At the r²SCAN+U level, Li2MnO4Ti (#119) shows a volume of 9.6 Å³/atom.
At the r²SCAN+rVV10 level, ClP4Tl (#11) shows a shear modulus of 13.2 GPa and a Young's modulus of 33.5 GPa.
At the DFT-r2SCAN level, Hf2O6RaSr (#65) (spin-unpolarized) shows a density of 8.83 g/cm³ and a cohesive energy of 6.90 eV/atom.
According to DFT-r2SCAN, NaCaYF6 (P-6) has a density of 4.07 g/cm³, an energy above competing phases of 7 meV/atom and a cohesive energy of 5.48 eV/atom.
At the PBEsol+DMFT at 600 K, paramagnetic level, Ba2NiO6Ru (#225) (double counting: following, kelvin: 600) shows a gap of the paramagnet by DMFT of 0.0 eV, a paramagnet's largest lasting local moment along one axis by DMFT of 1.8 μB and a largest instantaneous local moment along one axis by DMFT of 2.22 μB.
According to DFT-r2SCAN, HfNi6Ti (#194) has a magnetic moment of 0.00 μB/atom.
At the DFT-r2SCAN level, Ca4Cl6O (#186) shows a formation energy of -2.85 eV/atom.
According to DFT-PBE, K2NiP2 (#63) has a volume of 26.2 Å³/atom. In the lab, it shows a volume of 24.76 Å³/atom (diffraction).
According to optB86b-vdW, SnICl (Pnma) has a volume of 31.1 Å³/atom.
At the PET-OMat, anharmonic (SCPH), static frequency at 300 K (on a structure that the potential relaxed and DFT didn't) level, F6MnPa (#225) (temperature: 300) shows a static frequency of the lowest optical mode at Γ at 300 K by SCPH in a learned potential of 31 cm⁻¹.
At the r²SCAN+rVV10 level, O8Rb2SbSc2Sm (#2) shows a shear modulus of 31.7 GPa and a Young's modulus of 82.1 GPa.
According to a study of an altermagnet's splitting in HSE06 (with r²SCAN+U's k-mesh correction), F8Fe2Mn3O2 (#14) (remark: from a coarse k-mesh) has a mean altermagnetic splitting in HSE06 of 0.071 eV.
According to DFT-PBE, CuLuS3Sr (#63) has a density of 5.48 g/cm³, an energy above competing phases of -46 meV/atom and a cohesive energy of 4.75 eV/atom.
At the a Pourbaix diagram (r²SCAN, with tabulated energies of ions and oxides) level, AsPU2 (#166) (pH: 7) shows a driving force to decompose in water at pH 7 and 0 V of 2.32 eV per atom, a share of its atoms other than O and H that dissolve or leave as gas at pH 7 and 0 V of 25 % and a volume of the solids with oxygen that it turns into at pH 7 and 0 V, over its own of 0.8.
According to DFT-PBE, calcite-type BO3Ti has a largest atomic moment of 0.74 μB, a magnetisation of 0.24 T, a size of the spin polarisation at Fermi level of 100 % and a lead of parallel spins over the best other order of 33 meV per magnetic atom.
According to PBEsol, harmonic, Cu4KSe4 (#65) (element: Cu) has a lowest optical phonon at Γ (negative if imaginary) by PBEsol of 53 cm⁻¹, a highest phonon at Γ without the LO shift by PBEsol of 231 cm⁻¹, a lowest phonon among the waves that double the cell (negative if imaginary) by PBEsol of 18 cm⁻¹, a most imaginary phonon (negative, or 0 if there is none) by PBEsol of 0 cm⁻¹, a top of the phonon spectrum by PBEsol of 231 cm⁻¹ and a mean phonon frequency by PBEsol of 133 cm⁻¹.